Simulation summary

| Crystal | Symmetry | Theory | Calculated lowest direct bandgap [eV] | experiment |
|---|---|---|---|---|
| orthorhombic lanthanum tungsten nitride | Cmcm | HSE06 | 2.33 | LaWN3 (R3c): smallest direct gap 2.2 eV (powder) |